Simulation summary

Q: What does PBE give for Heusler VMn2Al (remark: doubtful)?
A: The density of states within about 0.2 eV of the Fermi energy is 0.704 states/eV per atom, the mean magnitude of the group velocity on the Fermi surface is 2.219 10⁵ m/s, the spin polarisation of the electronic states near the Fermi level is -93.73 % and the highest spin magnetic moment among all atomic sites is 1.356 μ_B.
Measurements on it find an ordered moment of 1.5 μB (for Mn, give or take 0.3, by neutron diffraction).

Q: What does r2SCAN give for a neutral S vacancy (site 3 of 3) in Zr2Sn2S5Se3 [Cm] (24-atom cell, from the pure elements) (remark: doubtful)?
A: The energy of formation is 1.6 eV.

Q: What does PBE0@PBE give for the N_O defect in tetragonal rutile SnO2 (substituted fraction x = 1/32)?
A: The computed maximum bandgap in the neighbourhood of the Fermi energy is 3.535 eV, the computed energy gap between occupied and unoccupied states is 3.535 eV and the net spin magnetisation per cell is 1 μ_B.
Measurements on undoped SnO2 (P42/mnm) find a band gap of 3.5 eV (approximate).

Task: estimate the PBE result for the F_O defect (site 2 of 2) in SbNiO3 [R3] (substituted fraction x = 1/24).
Answer: net spin magnetisation per cell 1 μ_B and highest spin magnetic moment among all atomic sites 1.440 μ_B

Q: What does SevenNet-l3i5 (machine-learned potential) give for fergusonite YNbO4 [C2/c]?
A: The average volume per atom is 13 Å³/atom.
Experiment gives it a volume of 12.36 Å³/atom (diffraction).

Task: estimate the PBE result for the (010) surface of InGa2Al2As5 [Cm] (8.2 Å film).
Answer: surface energy γ 0.6 J m-2

Q: What does PBEsol give for the TiNbO4 (100) surface [Cmmm] (13.2 Å thin film)?
A: The work function φ is 4.8 eV.

Task: estimate the PBEsol result for the N_O defect (next to 2 Al and 2 In) in InAlO3 [R32] (x_N = 16.7%) (remark: doubtful).
Answer: highest spin magnetic moment among all atomic sites 0.483 μ_B

Task: estimate the PBEsol result for the WP (11-20) surface [P-6m2] (9.6 Å thin film).
Answer: average nearest-neighbor distance 2.420 Å, slab thickness d between the centres of the outermost atoms 8.470 Å and shortest interatomic distance 2.364 Å

Task: estimate the PBEsol result for the (11-20) surface of MgZnTe2 [R3m] (6.6 Å film).
Answer: E_vac − E_CBM 3.6 eV

Q: What does LDA give for fluorite-type NiSi2?
A: The computed band gap Eg is 0.0 eV.

Task: estimate the PBEsol result for the Fe5CoNi4 (110) surface [P2/m] (4.3 Å thin film).
Answer: magnetic moment 1.8 μB/atom

Q: What does PBE+D3(BJ) give for a freestanding sheet of 1T-VTe2 (N = 5 layers)?
A: The computed band gap Eg is 0.0 eV.

Task: estimate the r2SCAN result for a freestanding sheet of WMoS3Se [Cm] (N = 2 layers) (remark: doubtful).
Answer: conduction-band effective mass 0.80 m₀

Task: estimate the HSE06@PBE result for the (110) surface of stishovite (SiO2) [P42/mnm] (5.9 Å film).
Answer: computed min. direct gap 6.158 eV
Experiment gives bulk SiO2 (P42/mnm) an optical gap of 8.75 eV (single crystal, 290 K, optical absorption threshold).

Q: What does optB88-vdW give for AlInN2 [P-4m2]?
A: The elastic-constant Debye temperature TD is 523.4 K.